Calculated properties

According to PET-OMAD-S (machine-learned potential), cubic Li3Hg in Fm-3m has an average volume per atom of 17 A^3/atom. Experiment gives it a volume of 17.65 Å³/atom (diffraction).
At the DFT (LDA) level, rock-salt ScN in Fm-3m shows an average volume per atom of 11 A^3/atom. Experiment gives it a volume of 10.94 Å³/atom (diffraction).
According to GFN1-xTB (tight binding), monoclinic Sn2Ge3Si7 in Cm has an average volume per atom of 24 A^3/atom.
According to PBE+U, cubic BST50 in Fm-3m has an average volume per atom of 13 A^3/atom.
At the SevenNet-l3i5+D3(BJ) (machine-learned potential) level, cubic cuprous oxide in Pn-3m shows an average volume per atom of 13 A^3/atom. When Cu2O (Pn-3m) is measured, the volume is 12.97 Å³/atom (diffraction).
At the SevenNet-0 (machine-learned potential) level, tetragonal CuZnF4 in I4/mcm shows an average volume per atom of 11 A^3/atom.
According to MACE-MPA-0 (machine-learned potential), monoclinic lanthanum yttrium oxide in P21/m has an average volume per atom of 15 A^3/atom.
According to PBEsol+D3, Ca2SiCO6 in R32 has an average volume per atom of 13 A^3/atom.